Ba2Au4Ga3Sn (space group P-4m2) / r2SCAN / V/N 23.7 A^3/atom
RbBaZn2F8 (space group No. 82) / r2SCAN / V/N 17.3 A^3/atom
Cs3SiF7 (space group No. 127) / r2SCAN / V/N 19.1 A^3/atom; vs experimental value: volume 19.35 Å³/atom (diffraction)
Y2Pt2Zn (space group No. 71) / r2SCAN / V/N 20.5 A^3/atom
Zn2ZrF8 (space group No. 12) / r2SCAN / V/N 12.7 A^3/atom
Y3IrGa3 (space group No. 12) / r2SCAN / V/N 21.9 A^3/atom
Sb2O5 (space group No. 63) / r2SCAN / V/N 13.7 A^3/atom; vs experimental value: Sb2O5 (C2/c): volume 11.37 Å³/atom (diffraction)
ZrTi6Bi6 (space group No. 191) / r2SCAN / V/N 21.6 A^3/atom
HfAl2 (space group Fd-3m) / r2SCAN / V/N 17.1 A^3/atom
K2SnS4 (space group C2/m) / r²SCAN+rVV10 / V/N 28.9 A^3/atom
La2Mg4CoPt (space group Amm2) / r2SCAN / V/N 23.4 A^3/atom
Mn5SnO8 (space group No. 1) / r²SCAN+U / V/N 11.9 A^3/atom
V2ZnN (space group No. 194) / r2SCAN / V/N 11.6 A^3/atom
Ba6PuO8 (space group No. 225) / r2SCAN / V/N 21.5 A^3/atom
C5H9AuBr3N (space group No. 62) / r²SCAN+rVV10 / V/N 14.0 A^3/atom; vs experimental value: volume 14.95 Å³/atom (143 K, diffraction)
KCoTiS3 (space group No. 11) / r2SCAN / V/N 20.6 A^3/atom